DFT results

| crystal | symmetry | system | method | remark | highest zone-center phonon [cm⁻¹] | measured |
|---|---|---|---|---|---|---|
| Bi1 F6 Na1 Rb2 | P4/mmm | - | PET-MAD-S 1.6 (machine-learned potential) | without LO-TO splitting | 450 | - |
| CsGeCl$_{3}$ | Pm$\bar{3}$m, cubic | lattice parameters set to CsGeBr$_{3}$ values | DFT (PBEsol) | without LO-TO splitting | 106 | unstrained CsGeCl3 (R3m): highest zone-centre phonon = 237 cm⁻¹ (powder, unpolarised Raman) |
| cadmoselite (CdSe) | - | - | DFT (PBEsol) | without LO-TO splitting | 185 | - |
| ZrTa2NbN4 | Cmmm | - | SevenNet-l3i5 (machine-learned potential) | without LO-TO splitting | 521 | - |
| Al3As2Sb | I-4m2 | on the lattice of Ga3As2Sb | DFT (PBE) | without LO-TO splitting | 355 | - |
| tantalum nickel silicide TaNiSi | F$\bar{4}$3m, cubic | - | MACE-MPA-0 (machine-learned potential) | without LO-TO splitting | 308 | - |
| Ag$_{2}$CoAl intermetallic | P4/mmm, tetragonal | at a pressure of 6 GPa | DFT (PBEsol) | without LO-TO splitting | 295 | - |
| rutile-type ZrO$_{2}$ | P4$_{2}$/mnm, tetragonal | - | DFT (PBE) | without LO-TO splitting | 749 | ZrO2 (monoclinic, P21/c): highest zone-centre phonon = 757 cm⁻¹ (highest Raman-active mode, Raman spectroscopy) |